CrLi3O4 (Pmn2_1, #31) by r²SCANh => calculated largest energy gap near the Fermi level 2.042 eV, calculated electronic gap between occupied and empty levels 1.395 eV, maximum site-projected spin moment 0.977 μB
Cd4HgS5 (Cm), neutral S vacancy (site 4 of 5), 30-atom cell by DFT-r2SCAN => calculated largest energy gap near the Fermi level 1.741 eV, calculated electronic gap between occupied and empty levels 1.741 eV
BiScO2Te (I4mm, #107), germanium replacing bismuth (GeBi), sublattice concentration 1/5 by DFT-PBE => calculated largest energy gap near the Fermi level 0.611 eV, calculated electronic gap between occupied and empty levels 0.000 eV
ordered In0.25Ga0.25Al0.5N (P-42m, #111), neutral aluminum antisite on the indium site (AlIn), 32 atoms per supercell by DFT (LDA) => calculated largest energy gap near the Fermi level 2.073 eV, calculated electronic gap between occupied and empty levels 2.073 eV
Cd6SSe5 (P3m1, #156), neutral sulfur antisite on the selenium site (SSe) (site 4 of 5), 36 atoms per supercell by HSE06@PBE => calculated largest energy gap near the Fermi level 1.355 eV, calculated electronic gap between occupied and empty levels 1.355 eV
Cd4S3Se (P-43m) by LAK => calculated largest energy gap near the Fermi level 1.658 eV, calculated electronic gap between occupied and empty levels 1.658 eV
6H-SiC (P63mc), neutral C vacancy (site 3 of 3), 48-atom cell by HSE06@PBE => calculated largest energy gap near the Fermi level 1.159 eV, calculated electronic gap between occupied and empty levels 0.130 eV; vs experiment: undoped SiC (6H, P63mc): band gap 3.0 eV (300 K)
Cd2SSe (R3m), under +0.5% of biaxial strain in the (0001) plane ({111} on the underlying cubic axes) by DFT-PBE => calculated largest energy gap near the Fermi level 0.748 eV, calculated electronic gap between occupied and empty levels 0.748 eV
Al2InN3 (Cmc2_1, #36), neutral indium antisite on the aluminum site (InAl) (site 1 of 2), 24 atoms per supercell by HSE06@PBE => calculated largest energy gap near the Fermi level 2.645 eV, calculated electronic gap between occupied and empty levels 2.645 eV
LaYO3 (P3m1), under +2% of biaxial strain in the (0001) plane by HSE06@PBE => calculated largest energy gap near the Fermi level 5.681 eV, calculated electronic gap between occupied and empty levels 5.681 eV
Al4P3As (Amm2), neutral As vacancy, under -1% of biaxial strain in the (001) plane, 32-atom cell by DFT-HSE06 => calculated largest energy gap near the Fermi level 1.131 eV, calculated electronic gap between occupied and empty levels 0.338 eV, net magnetic moment of the simulation cell (spin only) 0.981 μB, maximum site-projected spin moment 0.076 μB
Au3RbSe2 (P-3m1, #164), antimony replacing selenium (SbSe), Sb doping level: 8.33% by DFT-PBEsol => calculated largest energy gap near the Fermi level 0.857 eV, calculated electronic gap between occupied and empty levels 0.000 eV
Ga4Al2P3As3 (Cm), neutral Ga vacancy (site 1 of 4), 36-atom cell by PBE+D3 => calculated largest energy gap near the Fermi level 1.002 eV, calculated electronic gap between occupied and empty levels 0.000 eV
ZnMg5O6 (Cmmm, #65), neutral missing oxygen atom (VO) (site 4 of 4), 24 atoms per supercell by PBE0 => calculated largest energy gap near the Fermi level 3.365 eV, calculated electronic gap between occupied and empty levels 3.365 eV
ordered LiTa0.5Nb0.5O3 (R3, #146), neutral tantalum antisite on the niobium site (TaNb), 40 atoms per supercell by HSE06@PBE => calculated largest energy gap near the Fermi level 5.498 eV, calculated electronic gap between occupied and empty levels 5.498 eV
ordered Cd0.25Hg0.25Zn0.5S (Cm, #8), neutral mercury antisite on the cadmium site (HgCd), +1% biaxial strain in the (10-10) plane, 32-atom supercell by DFT-PBEsol => calculated largest energy gap near the Fermi level 0.573 eV, calculated electronic gap between occupied and empty levels 0.573 eV
ordered ScGa0.5Al0.5O3 (R3, #146) by DFT (LDA) => calculated largest energy gap near the Fermi level 4.315 eV, calculated electronic gap between occupied and empty levels 4.315 eV
rock-salt CaSe, tellurium replacing selenium (TeSe), sublattice concentration 1/16 by HSE06@PBE => calculated largest energy gap near the Fermi level 3.081 eV, calculated electronic gap between occupied and empty levels 3.081 eV; vs experiment: undoped CaSe (NaCl type, Fm-3m): band gap 3.85 eV (single crystal, 2 K, indirect, X conduction band to Γ valence band)
ZnCd2S2Se (P3m1, #156), neutral missing selenium atom (VSe) (site 2 of 2), 36 atoms per supercell by HSE06@PBE (remark: doubtful) => calculated largest energy gap near the Fermi level 1.904 eV
ordered Hf0.5Zr0.5SiO4 (I-4m2, #119), tantalum replacing hafnium (TaHf), sublattice concentration 1/4 by DFT-PBE => calculated largest energy gap near the Fermi level 4.007 eV, calculated electronic gap between occupied and empty levels 0.578 eV
ordered Y2Hf0.5Zr0.5O5 (Amm2, #38), scandium replacing yttrium (ScY) (site 1 of 2), sublattice concentration 1/8 by DFT (LDA) => calculated largest energy gap near the Fermi level 4.169 eV, calculated electronic gap between occupied and empty levels 4.169 eV
Sr2H2ClBr (P4mm, #99) by DFT-PBE => calculated largest energy gap near the Fermi level 3.830 eV, calculated electronic gap between occupied and empty levels 3.830 eV
CdGeO3 ilmenite (R-3, #148), antimony replacing cadmium (SbCd), Sb doping level: 25% by SCAN => calculated largest energy gap near the Fermi level 1.791 eV, calculated electronic gap between occupied and empty levels 0.000 eV
Na2O (Fm-3m), Mg substituting for Na, 1 in 32 by DFT-PBE => calculated largest energy gap near the Fermi level 1.700 eV, calculated electronic gap between occupied and empty levels 0.000 eV
ordered InAs0.75P0.25 (P-43m, #215), neutral oxygen at an interstitial site (O_i), 32 atoms per supercell by DFT-HSE06 => calculated largest energy gap near the Fermi level 0.613 eV, calculated electronic gap between occupied and empty levels 0.613 eV
Al2AsSb (P-4m2), neutral Sb-on-As antisite, 32-atom cell by PBEsol+D3(BJ) => calculated largest energy gap near the Fermi level 0.956 eV, calculated electronic gap between occupied and empty levels 0.956 eV
ordered W0.5Mo0.5S0.5Se1.5 (P3m1, #156), bromine replacing selenium (BrSe) (site 6 of 6), sublattice concentration 1/18 by rev-vdW-DF2 => calculated largest energy gap near the Fermi level 0.452 eV, calculated electronic gap between occupied and empty levels 0.000 eV
Pb3CdSe2Te2 (R3m) by AM05 => calculated largest energy gap near the Fermi level 0.514 eV, calculated electronic gap between occupied and empty levels 0.514 eV
Si5GeN8 (Pm) by DFT-HSE06 => calculated largest energy gap near the Fermi level 5.628 eV, calculated electronic gap between occupied and empty levels 5.628 eV
M'-TaYO4 (P2/c, #13), neutral oxygen self-interstitial (O_i), 24 atoms per supercell by HSE06@PBE => calculated largest energy gap near the Fermi level 5.878 eV, calculated electronic gap between occupied and empty levels 5.878 eV; vs experiment: TaYO4 (P2/c): optical gap 5.1 eV (at an unstated temperature, from absorption and luminescence, on a powder)
ordered Cd0.5Mg0.25Zn0.25S0.75Te0.25 (Pm, #6) by PBE0@PBE => calculated largest energy gap near the Fermi level 2.676 eV, calculated electronic gap between occupied and empty levels 2.676 eV
Sb2SSeTe (R3m, #160), bromine replacing sulfur (BrS), doped at 1 in 7, biaxially strained by -1.5% in the (0001) plane by PBE+D3(BJ) => calculated largest energy gap near the Fermi level 0.371 eV, calculated electronic gap between occupied and empty levels 0.000 eV